Simulation summary

compound	space group	theory	remark	result	experiment
antifluorite rubidium monoxide	-	hybrid DFT (HSE06)	-	calculated least direct gap 3.37 eV; calculated band gap with spin-orbit coupling 2.68 eV	-
cubic HfOSe	P213	Boltzmann equation in r2SCAN	-	share of the lattice thermal conductivity that is tunnelling between modes at 300 K by the Boltzmann equation in r2SCAN 1.20 %; ratio of the best direction's lattice thermal conductivity to the worst's at 300 K by the Boltzmann equation in r2SCAN 1.00; lattice thermal conductivity in its worst direction at 300 K by the Boltzmann equation in r2SCAN 7.93 W/(m K); mean width of the phonons, as a share of their frequency, at 300 K by the Boltzmann equation in r2SCAN 0.61 %; mean lattice thermal conductivity in r2SCAN at 300 K 7.93 W/(m K)	-
tetragonal CuCd2GaS4	I-42m	hybrid DFT (HSE06)	-	highest vibration at Γ, without the longitudinal shift, in HSE06 335 cm⁻¹; strength of the strongest infrared line in HSE06 663 km/mol per formula unit; strength per volume of all the infrared lines in HSE06 12.17 km/mol per Å³; share of the strongest infrared line in the strength of all, in HSE06 31 %; frequency of the strongest infrared line in HSE06 256 cm⁻¹	-
rhombohedral ZnAlAsS	R3m	r2SCAN+rVV10	-	bulk modulus 77 GPa	-
orthorhombic Zr4Co2In3Sn2	Pbam	DFT (r2SCAN)	-	calculated band gap 0.00 eV	-
orthorhombic ordered Sn0.875Ge0.125O2	Immm	r2SCAN's bands fitted to HSE06's (with spin-orbit coupling)	-	band gap of the bands used, in HSE06 with spin-orbit coupling 2.93 eV	-
tetragonal BaPd2As2(112) surface	P4/mmm	DFT (r2SCAN)	-	work function 3.38 eV	-
CaPd2P2	I4/mmm	DFT (r2SCAN)	-	bulk modulus 122 GPa	-
CdGaAlSe4	I-4	hybrid DFT (HSE06)	-	net magnetic moment 0.00 μB per atom	-
rhombohedral NiTiF6	R-3	DFT (r2SCAN)	the magnetic order is undecided	net magnetic moment 0.25 μB per atom	-
ZnSiAs2	P-4m2	r2SCAN+rVV10	-	volume 21.2 Å³ per atom	-
chalcopyrite MgSnAs2	I-42d	r2SCAN+rVV10	-	lattice thermal conductivity along a at 300 K by the Boltzmann equation in r2SCAN 12.88 W/(m K); lattice thermal conductivity along b at 300 K by the Boltzmann equation in r2SCAN 12.88 W/(m K); lattice thermal conductivity along c at 300 K by the Boltzmann equation in r2SCAN 13.44 W/(m K); free path beyond which half of the heat is carried at 300 K by the Boltzmann equation in r2SCAN 278.0 nm; mean lattice thermal conductivity with one isotope of each element at 300 K by the Boltzmann equation in r2SCAN 13.32 W/(m K); share of the heat-carrying phonons' scattering that is by four-phonon collisions at 300 K by the Boltzmann equation in r2SCAN 10.7 %	-
CaMgBi	P4/nmm	r2SCAN+rVV10	-	shear modulus 18 GPa; Young's modulus 47 GPa	-
kyanite (Al2SiO5)	-	DFT (r2SCAN)	-	volume 9.2 Å³ per atom	volume 9.17 Å³/atom (298 K, diffraction)
tetragonal Rb4HfS4	I-42m	r2SCAN+rVV10	-	density 2.81 g/cm³; energy above competing phases 137 meV/atom; cohesive energy 3.95 eV/atom	-
LiSc3S4	Cmmm	DFT (r2SCAN)	-	density 3.18 g/cm³; energy above competing phases -2 meV/atom; states at Fermi level 0.36 per eV per atom	-